DFT results

DFT (r2SCAN) run on Hg3Ge2O5 (space group C2, no. 5) finished: volume = 18 A^3/atom
r²SCAN+rVV10 run on LuAgS2 (space group R3m, no. 160) finished: volume = 22 A^3/atom
DFT-PBEsol run on LiIr (space group P-6m2) finished: volume = 13 A^3/atom; vs experiment: volume 13.36 Å³/atom (diffraction)
DFT (r2SCAN) run on BaB2F8 (space group C2/m, no. 12) finished: volume = 13 A^3/atom; vs experiment: volume 12.61 Å³/atom (200 K, diffraction)
DFT (r2SCAN) run on CsCl-type RhMg (space group Pm-3m, no. 221) finished: volume = 15 A^3/atom; vs experiment: volume 14.88 Å³/atom (diffraction)
r²SCAN+rVV10 run on Y3Si2C2 (space group Cmmm, no. 65) finished: volume = 19 A^3/atom
r²SCAN+rVV10 run on LaRa2I4Br3 (space group P21, no. 4) finished: volume = 40 A^3/atom
r²SCAN+rVV10 run on Cu4ZrS4 (space group I-42m) finished: volume = 18 A^3/atom
DFT (r2SCAN) run on Mo2Nb3 (space group I4/mmm, no. 139) finished: volume = 17 A^3/atom
r²SCAN+rVV10 run on Cs2TeSeS (space group P21, no. 4) finished: volume = 37 A^3/atom
DFT (r2SCAN) run on IrCa4Li3N4 (space group Pmmm, no. 47) finished: volume = 16 A^3/atom
r²SCAN+rVV10 run on K2SiTe3 (space group C2/m, no. 12) finished: volume = 38 A^3/atom